Simulation summary

MgMnV(PO4)2F2 (space group P-1)
functional: HSE06 hybrid DFT
calculated band gap: 1.52 eV

tetragonal EuIr2Si2 (space group I4/mmm, no. 139)
functional: HSE06 hybrid DFT
calculated band gap: 0.00 eV
measured: band gap = 0 eV (a metal, no gap)

hexagonal NH4Fe(HPO3)2 (space group P63mc, no. 186)
functional: HSE06 hybrid DFT
calculated band gap: 3.75 eV

trigonal BaEu(OH)2Cl2 (space group P3m1, no. 156)
functional: r2SCAN meta-GGA
calculated band gap: 0.58 eV

tetragonal BaPd2GeSe4 (space group I-42m, no. 121)
functional: HSE06 hybrid DFT
calculated band gap: 0.00 eV

orthorhombic SrLa4Sb5 (space group Immm, no. 71)
functional: r2SCAN+rVV10
calculated band gap: 0.00 eV

tetragonal Fe4OF6 (space group P42/nmc, no. 137)
functional: HSE06 hybrid DFT
calculated band gap: 3.11 eV

rhombohedral Na4LiNp3N8 (space group R-3m, no. 166)
functional: HSE06 hybrid DFT
calculated band gap: 1.86 eV

triclinic C10H6O2N2F6 (space group P-1, no. 2)
functional: HSE06 hybrid DFT
calculated band gap: 4.03 eV

monoclinic Sn3O(PO4)3 (space group P21/m, no. 11)
functional: HSE06 hybrid DFT
calculated band gap: 0.00 eV

triclinic CuS2O7 (space group P-1, no. 2)
functional: HSE06 hybrid DFT
calculated band gap: 4.26 eV

ullmannite-type PdSbS
functional: HSE06 hybrid DFT
calculated band gap: 0.00 eV

Dy2CF2 (space group P-3m1)
functional: HSE06 hybrid DFT
remark: 4f levels left out
calculated band gap: 1.88 eV

AcBiSnO6 (space group P-31c)
functional: HSE06 hybrid DFT
calculated band gap: 3.41 eV

cubic ScZrRhCu (space group F-43m, no. 216)
functional: r2SCAN meta-GGA
calculated band gap: 0.00 eV

monoclinic SrMnF5 (space group C2/c, no. 15)
functional: HSE06 hybrid DFT
calculated band gap: 4.02 eV

monoclinic Cs3Bi2PuS6 (space group C2/m, no. 12)
functional: HSE06 hybrid DFT
calculated band gap: 2.39 eV

orthorhombic Ca2PaN3 (space group Immm, no. 71)
functional: HSE06 hybrid DFT
calculated band gap: 2.38 eV

Y2Pt2O7 (space group Fd-3m)
functional: HSE06 hybrid DFT
calculated band gap: 3.15 eV

TlAg(SO4)2 (space group C2/m)
functional: r2SCAN meta-GGA
calculated band gap: 1.23 eV

tetragonal YCo2GeP (space group I4mm, no. 107)
functional: r2SCAN meta-GGA
calculated band gap: 0.00 eV

monoclinic CoMn2S4 (space group C2/m, no. 12)
functional: HSE06 hybrid DFT
calculated band gap: 0.00 eV

monoclinic CuNiCoF6 (space group C2/c, no. 15)
functional: HSE06 hybrid DFT
calculated band gap: 3.26 eV

orthorhombic CaRhZn (space group Pnma, no. 62)
functional: r2SCAN meta-GGA
calculated band gap: 0.00 eV